DFT results

crystal, space group, system, experimental value, functional, remark, result
ordered ZnS0.625Se0.375, P3m1, "under biaxial strain of +2% in the (0001) plane, other dimensions fixed", -, HSE06@PBE, -, computed smallest direct gap 2.396 eV
Ba2O6SnTi, P4/mmm, -, -, DFT (PBEsol), -, energy of formation -2.77 eV per atom
NbO6ScSn2, Amm2, -, -, DFT (PBE), -, computed smallest direct gap 2.462 eV
Bi2CaMg2, P-3m1, -, -, DFT (PBEsol), -, computed band gap 0.38 eV
BaO9Sn3Sr2, P-3m1, -, -, DFT (PBEsol), -, computed smallest direct gap 0.956 eV
MnNiAl, P63/mmc, "+2% uniaxial strain along [1-100], other dimensions held", -, DFT (PBE), -, "density of states within about 0.2 eV of the Fermi level 0.654 states/eV per atom; spin polarisation near the Fermi level -41.73 %; largest spin moment on one atom 3.026 μB; energy relative to the unstrained cell 3.862 meV/atom; uniaxial stress, positive in tension 4.921 GPa"
Zr3Si3N8, R3, -, -, DFT (PBE), -, mean electron mass 0.97 electron masses
SrPbZr2O6, Pmm2, -, -, DFT (PBE), -, energy of formation -2.88 eV per atom
Ge2Si4W3, Fmm2, -, -, MS2, doubtful: it includes the strain energy of another functional's geometry, energy of formation -0.13 eV per atom
ScInAl2N4, P3m1, -, -, PET-MAD-S 1.6 (machine-learned potential), -, energy of formation -1.23 eV per atom
CuS2, Cmcm, at 20 GPa, "CuS2 (P21) at ambient pressure: volume 15.46 Å³/atom (293 K, diffraction)", r²SCAN+rVV10, -, volume 13.0 Å³ per atom
ordered Hf0.5Zr0.5Si0.5Ge0.5, Pm, ε_biax = +1% in the (001) plane, -, WC, -, computed band gap 0.00 eV
ordered Hf0.5Zr0.5O2, P-4m2, ε_biax = +1.5% in the (001) plane, -, DFT (PBEsol), -, "energy relative to the unstrained cell 8.456 meV/atom; mean in-plane stress, positive in tension 8.462 GPa"
C2Co3Mg2Ni3, P-4m2, ε_biax = -3% in the (001) plane, -, DFT-LDA, -, volume 9.8 Å³ per atom
B2Te5, I4/m, -, -, AM05, -, mean electron mass 0.31 electron masses
ordered Mg0.5Zn0.5Al2S4, F-43m, -, -, DFT (PBEsol), -, bulk modulus 89 GPa
BaO3Ti, C222_1, -, BaO3Ti (R3m): volume 12.84 Å³/atom (diffraction), PET-OMat-S (machine-learned potential), -, volume 13.8 Å³ per atom
O3PbTi, Pm-3m, at 5 GPa, "O3PbTi (P4mm) at ambient pressure: volume 12.62 Å³/atom (298 K, diffraction)", r2SCAN meta-GGA, -, volume 11.8 Å³ per atom
NbP, I4_1md, -, "C44 109 GPa (tetragonal non-centrosymmetric, single crystal, 77 K, ultrasound pulse-echo)", DFT (PBEsol), -, elastic constant C44 99.71 GPa; Poisson's ratio (Hill average) 0.270; longitudinal speed of sound in a polycrystal 7.304 km/s; transverse speed of sound in a polycrystal 4.100 km/s; elastic Debye temperature 543.3 K
beta-Si3N4, P63/m, -, -, PET-OMAD-S+D3(BJ) (machine-learned potential), -, lowest optical phonon at the zone centre (negative if imaginary) 169.9 cm⁻¹
N2NbTi, P4/mmm, -, -, optB88-vdW, -, energy of formation -1.50 eV per atom
AlInO3, R-3c, -, -, revPBE, -, energy of formation -1.99 eV per atom
NNa2NbO6, R32, at 10 GPa, -, DFT (PBEsol), -, volume 11.3 Å³ per atom
LiGaS2, P3m1, -, -, MACE-MPA-0 (machine-learned potential), -, shear modulus (Hill average) 21.63 GPa; Young's modulus (Hill average) 55.85 GPa; elastic constant C11 76.81 GPa; elastic constant C12 35.42 GPa; elastic constant C13 23.85 GPa; elastic constant C33 81.93 GPa
Ca2SbSn, Amm2, -, -, PBE+D3(BJ), doubtful: it includes the strain energy of another functional's geometry, energy of formation -0.76 eV per atom
AgCrP2Se6, C2, -, -, DFT-LDA, -, energy of formation -0.16 eV per atom
Bi2GeSb2Te7, P3m1, -, -, rev-vdW-DF2, -, volume 32.5 Å³ per atom
LuCu5, F-43m, -2% biaxial strain in the (001) plane, -, DFT (PBEsol), -, "density of states within about 0.2 eV of the Fermi level 0.515 states/eV per atom; energy relative to the unstrained cell 5.925 meV/atom; mean in-plane stress, positive in tension -3.798 GPa"
CuO8ScW2, P2, -, -, DFT (PBE), -, computed smallest direct gap 0.948 eV
B2 TiRu, Pm-3m, at 1.5 GPa, -, DFT-LDA, -, density of states within about 0.2 eV of the Fermi level 0.259 states/eV per atom; mean Fermi velocity 7.570 10⁵ m/s
Au4Cu2Pd3In3, P3m1, -, -, r2SCAN meta-GGA, -, density of states within about 0.4 eV of the Fermi level 0.404 states/eV per atom
ZrCl4, P2/c, at 6 GPa, -, DFT-LDA, -, mean electron mass 0.96 electron masses